When CdTe (F-43m) is measured, the band gap is 1.5 eV (sphalerite, at Γ). At the G0W0 from r²SCAN level, cubic cadmium telluride shows a G0W0-corrected r2SCAN minimum direct band gap of 1.80 eV and a difference between the direct and fundamental band gaps (G0W0 from r2SCAN) of 0.00 eV. According to DD-r²SCANH with spin-orbit coupling, ZnBe2Te3 (Cc) has a bandgap difference (lowest direct − fundamental, DD-r2SCANH) of 0.51 eV. At the r2SCAN level, MnZnGa (P63/mmc) shows a bulk modulus K of 86 GPa. According to r2SCAN, Ti2CrRh (P4/mmm) has a ΔH_f of -0.5 eV/atom. At the r2SCAN level, the (111) SrAg9Al2 surface (I41/amd) shows an E_surf of 1.0 J/m2. At the r2SCAN level, ZnAlON (Pmc21) shows a cell volume per atom of 11 Å³/atom. At the r²SCAN+U+rVV10 level, Cu7Mn11O24 (P1) shows a largest atom-resolved magnetic moment of 3.40 μB, a magnetic polarization J of 0.97 T, an absolute value of the spin polarization at E_F of 100 % and an E(lowest non-FM order) − E(FM) of -8 meV per magnetic atom. Measurements on Al2O3 (R-3c) find a volume of 8.47 Å³/atom (diffraction). According to r2SCAN, sapphire (alumina) has a cell volume per atom of 8 Å³/atom. At the r2SCAN level, the (10-10) TiCo7 surface (P-6m2) shows an E_surf of 2.1 J/m2. According to the RPA on the bulk modulus (on r²SCAN's orbitals), InSn3Te4 (P4/mmm) has a B_RPA of 46.6 GPa. According to r2SCAN, Ag2BeGeS4 (I-4) has a modulus of rigidity (G) of 22 GPa and a Young's modulus (Y) of 60 GPa. At the r2SCAN level, the (10-11) LiCa3OsO6 surface (R-3c) (remark: may be polar) shows an E_surf of 1.4 J/m2. According to r2SCAN, Zr2Co5AlB2 (P4/mbm) has a largest atom-resolved magnetic moment of 0.63 μB, a magnetic polarization J of 0.16 T, an absolute value of the spin polarization at E_F of 65 % and an E(lowest non-FM order) − E(FM) of 5 meV per magnetic atom. According to r²SCAN+rVV10, Ag2HgGeSe2S2 (C2) has a modulus of rigidity (G) of 13 GPa and a Young's modulus (Y) of 35 GPa. At the r2SCAN level, Ruddlesden-Popper Sr4Fe3O10 shows a calculated density of 5.53 g/cm3, an E_compound − E_competing phases of -3 meV atom⁻¹, an atomization energy per atom of 5.30 eV/atom and a DOS at E_F of 0.11 per eV per atom. According to r²SCAN+rVV10, the (102) surface of chalcopyrite ZnSiAs2 (I-42d) has an E_surf of 0.9 J/m2.